Computed values

crystal, space group, theory, remark, result, measured
Cu₂BeGeTe₄, I4̄, r²SCAN+rVV10 and r²SCAN, -, orientationally averaged clamped-ion permittivity 14.04, -
Cu₂MoTe₄, I4̄2m, r²SCAN+rVV10 and r²SCAN, -, orientationally averaged clamped-ion permittivity 12.26, -
InSnAsSe, P3m1, r²SCAN+rVV10 and r²SCAN, -, orientationally averaged clamped-ion permittivity 11.10, -
YAuTe₂, Ima2, r²SCAN+rVV10 and r²SCAN, -, orientationally averaged clamped-ion permittivity 23.13, -
strontium hafnate, Cmcm, r²SCAN, -, orientationally averaged clamped-ion permittivity 4.08, -
BaAgGaF₆, P312, r²SCAN, -, orientationally averaged clamped-ion permittivity 2.23, -
yttrium fluoride, P6₃cm, r²SCAN, -, orientationally averaged clamped-ion permittivity 2.66, "YF3 (Pnma): electronic permittivity = 2.289 (along a, 295 K, polarized infrared reflectance)"
Na₂LiAlH₆, Fm3̄m, r²SCAN, -, orientationally averaged clamped-ion permittivity 3.32, -
cadmium germanium phosphide chalcopyrite, -, r²SCAN, -, orientationally averaged clamped-ion permittivity 10.84, electronic permittivity = 9.85 (chalcopyrite)
BaAl₂Si₃O₄N₄, Cmc2₁, r²SCAN, -, orientationally averaged clamped-ion permittivity 3.22, -
monoclinic arsenic triselenide, -, r²SCAN, -, orientationally averaged clamped-ion permittivity 9.00; orientationally averaged static dielectric constant ε(0) 11.4; average polar phonon energy 21 meV; mean phonon energy 18 meV, "As2Se3 (amorphous): static permittivity = 8.87 (298 K, at wavelength 10^8 um (about 3 MHz)); As2Se3 (phase not stated): electronic permittivity = 10.5 (along a, 300 K)"
calcium oxyapatite (Ca₁₀O(PO₄)₆), -, r²SCAN, -, orientationally averaged clamped-ion permittivity 2.80, -
NdPdBi, F4̄3m, r²SCAN+rVV10 and r²SCAN, -, orientationally averaged clamped-ion permittivity 19.95, -
chalcopyrite magnesium silicon arsenide, I4̄2d, r²SCAN, -, orientationally averaged clamped-ion permittivity 8.70; orientationally averaged static dielectric constant ε(0) 10.8; average polar phonon energy 44 meV; mean phonon energy 28 meV, -
Cu₂ZnSiTeSe₃, Cm, r²SCAN, -, orientationally averaged clamped-ion permittivity 9.10, -
Bi2O3, P63mc, r²SCAN, -, orientationally averaged clamped-ion permittivity 7.10, -
2H-molybdenum disulfide, P6₃/mmc, r²SCAN, -, orientationally averaged clamped-ion permittivity 11.70; orientationally averaged static dielectric constant ε(0) 11.8; average polar phonon energy 49 meV; mean phonon energy 37 meV, "electronic permittivity = 6.25 (2H, single crystal, along c, 298 K, infrared reflectance), static permittivity = 15.4 (2H, in the basal plane, infrared reflectivity)"
AgIn₃P₂Te₂, P4̄m2, r²SCAN+rVV10 and r²SCAN, -, orientationally averaged clamped-ion permittivity 10.35, -
Sc3SbO7, C2221, r²SCAN, -, orientationally averaged clamped-ion permittivity 4.39, -
MgHg₂Te₃, Cc, r²SCAN+rVV10 and r²SCAN, -, orientationally averaged clamped-ion permittivity 9.27, -
Li₂ZnGe, F4̄3m, r²SCAN, -, orientationally averaged clamped-ion permittivity 21.67, -
RuGa2, Fddd, r²SCAN, -, orientationally averaged clamped-ion permittivity 24.88, -
Cu₂CdGeSe₃S, Cm, r²SCAN, -, orientationally averaged clamped-ion permittivity 10.83, -
PZT 60/40, Cmm2, r²SCAN, -, orientationally averaged clamped-ion permittivity 5.76, -
hexagonal lithium peroxide, P6₃/mmc, r²SCAN, -, orientationally averaged clamped-ion permittivity 2.90; orientationally averaged static dielectric constant ε(0) 8.0; average polar phonon energy 74 meV; mean phonon energy 51 meV, -
HfFeIrAl, F4̄3m, r²SCAN, -, orientationally averaged clamped-ion permittivity 28.81, -
AgIn₅Te₄Se₄, P4̄2m, r²SCAN, "By 300 K the gap moves by over half of itself, which is too much for a theory of second order", orientationally averaged clamped-ion permittivity 8.60; orientationally averaged static dielectric constant ε(0) 12.2; average polar phonon energy 19 meV; mean phonon energy 15 meV, -
BaSr₃Si₂, Pmc2₁, r²SCAN, -, orientationally averaged clamped-ion permittivity 13.62, -
Ba₅Sb₂O₁₀, Cmc2₁, r²SCAN, -, orientationally averaged clamped-ion permittivity 3.76, -
K₃Sm(PO₄)₂, P2₁/m, r²SCAN, -, orientationally averaged clamped-ion permittivity 2.72, -
Ag2In2SeS3, C2, r²SCAN+rVV10 and r²SCAN, -, orientationally averaged clamped-ion permittivity 7.01, -
Pb₅I₂F₈, R3m, r²SCAN+rVV10 and r²SCAN, -, orientationally averaged clamped-ion permittivity 4.42, -